{"compound": "wolframite InTaO4(010) surface", "system": "film 5.8 angstroms in thickness", "method": "PW91", "EA [eV]": 4.57}
{"compound": "C(111) surface", "space_group": "Fd-3m, #227", "system": "16.5 Å layer with hydrogen surface passivation", "method": "DFT (r2SCAN)", "EA [eV]": 0.45}
{"compound": "In2AsSb(11-20) surface", "space_group": "P3m1, #156", "system": "film 9.1 angstroms in thickness", "method": "DFT (LDA)", "EA [eV]": 4.33}
{"compound": "SnGe", "space_group": "Pmna", "system": "(100) surface, 8.6 Å film, hydrogen-capped", "method": "DFT (LDA)", "EA [eV]": 4.06}
{"compound": "InN", "system": "(10-10) film, about 12 Å thick, with Ga for the outermost In", "method": "DFT (r2SCAN)", "EA [eV]": 5.07}
{"compound": "Cd2Zn3S5(11-20) surface", "space_group": "R3m, #160", "system": "film 3.9 angstroms in thickness", "method": "AM05", "EA [eV]": 3.28}
{"compound": "Cd2AsCl(11-20) surface", "space_group": "R3m, #160", "system": "film 6.6 angstroms in thickness", "method": "PBE+D3(BJ)", "EA [eV]": 3.99}
{"compound": "ZB InP(110) surface", "system": "film 8.4 angstroms in thickness", "method": "DFT-PBE", "EA [eV]": 4.02, "expt.": "electron affinity = 4.38 eV (single crystal, (110) face, photoelectric threshold minus gap)"}
{"compound": "3C-GaP(110) surface", "system": "film 5.8 angstroms in thickness", "method": "DFT-PBEsol", "EA [eV]": 5.09, "expt.": "electron affinity = 3.74 eV ((110) face, photoemission ionisation energy less the band gap)"}
{"compound": "WSeTe", "system": "2D sheet", "method": "DFT (r2SCAN)", "remark": "doubtful", "EA [eV]": 3.33}
{"compound": "Al6As5P(010) surface", "space_group": "Cm, #8", "system": "film 6.0 angstroms in thickness", "method": "DFT-PBE", "EA [eV]": 5.04}
{"compound": "3C-SiC(110) surface", "system": "9.3 Å layer with hydrogen surface passivation", "method": "PBEsol+D3", "EA [eV]": 3.13}